{"formula": "MnFe2", "sg": "Fmmm", "case": "+0.8% biaxial strain in the (010) plane", "xc": "GGA-PBE", "magnetic moment [μB/atom]": 1.70}
{"formula": "3R-copper indium oxide", "case": "(11-20) biaxial strain, ε = +1.5%", "xc": "PET-OMAD-S (machine-learned potential)", "energy relative to the unstrained cell [meV/atom]": 4.696, "mean in-plane stress, positive in tension [GPa]": 3.664}
{"formula": "trigonal Ti2Si3C5", "sg": "No. 156", "case": "under 2 GPa pressure", "xc": "r²SCAN", "hole mass (harmonic mean over directions) [m_e]": 1.516}
{"formula": "omeiite (OsAs2)", "sg": "Pnnm", "xc": "GGA-PBEsol", "volume [Å³/atom]": 16.9, "experiment": "volume 16.66 Å³/atom (298 K, diffraction)"}
{"formula": "tetragonal Sr2FeO3Cl", "sg": "No. 129", "case": "+3% [110] uniaxial strain", "xc": "GGA-PBEsol", "lattice constant a [Å]": 3.930, "lattice constant c [Å]": 14.12, "density [g/cm³]": 4.794, "mean distance to the nearest neighbour [Å]": 2.244, "shortest distance from Fe to its first shell of neighbours [Å]": 1.892, "longest distance from Fe to its first shell of neighbours [Å]": 1.987, "experiment": "unstrained Sr2FeO3Cl (P4/nmm): a = 3.92, c = 14.297 Å"}
{"formula": "rhombohedral IrNi2Cu2", "sg": "No. 166", "xc": "revPBE", "formation energy [eV/atom]": 0.04}
{"formula": "cubic VFe2Al", "sg": "No. 225", "case": "-3% [001] uniaxial strain", "xc": "r²SCAN", "energy relative to the unstrained cell [meV/atom]": 13.77, "uniaxial stress, positive in tension [GPa]": -13.30}
{"formula": "monoclinic GeSiN2O", "sg": "No. 4", "case": "(100) biaxial strain, ε = +2.25%", "xc": "GGA-PBEsol", "electron effective mass [m_e]": 0.41}